Computed values

crystal, space group, system, theory, remark, result, measured
Cs4CrSe4, I-42m, -, MS2, -, maximum local spin moment 1.876 μB, -
KGeVCl6, C2, ↑↑↓↓ spin order, SCAN0, -, maximum local spin moment 1.893 μB, -
BaSrCrNbO6, F-43m, ↑↓↑↓ spin stacking of (001) planes, DD-RSH-CAM, -, maximum local spin moment 2.895 μB, -
BaSrRu2O6, Imm2, -0.75% [001] uniaxial strain, HSE06 hybrid DFT, -, maximum local spin moment 1.409 μB, -
α-oxygen (O), -, initially C2/m, r2SCAN+D3(BJ), -, maximum local spin moment 0.659 μB, -
GdAgS2, R-3m, -, HSE06 hybrid DFT, -, maximum local spin moment 6.861 μB, -
TiNiSn, F-43m, in the ZrNiSn lattice, DFT (PBEsol), -, maximum local spin moment 0.000 μB; Poisson's ratio (Voigt–Reuss–Hill average) 0.223; polycrystalline longitudinal elastic wave velocity vl 4.909 km s⁻¹; shear sound speed (polycrystalline) 2.930 km s⁻¹; Debye temperature from elastic constants 364.1 K, "unstrained TiNiSn (F-43m): Debye temperature = 417 K (calorimetric, low-temperature specific heat); unstrained TiNiSn (half-Heusler, F-43m): Poisson's ratio = 0.271 (polycrystal, hot-pressed)"
MgVN2, R-3m, FM, HSE06 hybrid DFT, -, maximum local spin moment 0.900 μB, -
Fe7Rh3PdNi3, P4mm, in the Fe7Co3PdNi3 lattice, HISS, "doubtful: the run may have ended in a false, metastable or unconverged electronic or spin state", maximum local spin moment 3.425 μB, -
Cs2RbFeF6, I4/m, ↑↓↑↓ spin stacking of (110) planes, DFT (PBEsol), -, maximum local spin moment 3.911 μB; E − EFM (reference started ferromagnetic) 0.00 meV per Fe atom, -
CrRuIrGa, R3m, -1% uniaxial strain along [1-100], DFT (PBEsol), doubtful: the result may have an error that comes from the set-up or the analysis, maximum local spin moment 2.160 μB, -
Mn3STe2, P3m1, on the lattice of Zn3STe2, HSE06 hybrid DFT, -, maximum local spin moment 4.527 μB, -
Mg6OsS6O2, I4/mmm, -, DFT (PBEsol), -, maximum local spin moment 0.898 μB, -
YbRuO3, Pnma, -, HSE06 hybrid DFT, -, maximum local spin moment 0.976 μB, -
Ba3Cr2O8, R-3m, "(10-10) in-plane biaxial strain of +2.25%, no out-of-plane cell relaxation", r2SCAN meta-GGA, "doubtful: the cells may differ in a second way, such as a distortion that only some of them made, so their differences needn't come from the stated change", maximum local spin moment 0.755 μB; strain energy Es 2.680 meV/atom, -
PbMnWO6, P312, spins up-down-up-down, DFT (PBEsol), -, maximum local spin moment 2.678 μB; E − E(FM start) -4.796 meV per Mn atom, -